| Formula | Symmetry | Case | Functional | Volume per atom [Å^3/atom] | observed |
|---|---|---|---|---|---|
| Ru2GeZn | #123 | - | PET-OMat-S (machine-learned potential) | 13.9 | - |
| LaScGa2 | P4/mmm | -0.5% uniaxial strain along [001] | HSE06 hybrid DFT | 22.5 | - |
| In2GaB6 | #166 | - | GGA-PBEsol | 10.8 | - |
| Cd2GeSiAs4 | #82 | at 6 GPa | PET-OMAD-S (machine-learned potential) | 22.5 | - |
| In5Sn | #12 | - | r2SCAN meta-GGA | 26.6 | - |
| VMo2N3 | R32 | - | r2SCAN meta-GGA | 9.6 | - |
| ZnGaAsS | R3m | - | r2SCAN+D3(BJ)-ATM | 21.0 | - |
| KHTe | #11 | - | r2SCAN50+SOC | 30.8 | - |
| Ba4SbTe2I | #139 | - | DFT-LDA | 41.1 | - |
| MgTaNi2 | #123 | - | GGA-PBEsol | 14.6 | - |
| ZnS (zinc sulphide) | #156 | (10-10) plane strained biaxially by -1% | GGA-PBEsol | 19.0 | unstrained ZnS (10-layer polytype, P63mc): volume = 19.76 Å³/atom (diffraction) |
| PtIn2 | Fm-3m | +1.2% biaxial strain in the (111) plane | PET-OMAD-S (machine-learned potential) | 21.8 | unstrained PtIn2 (Fm-3m): volume = 21.37 Å³/atom (diffraction) |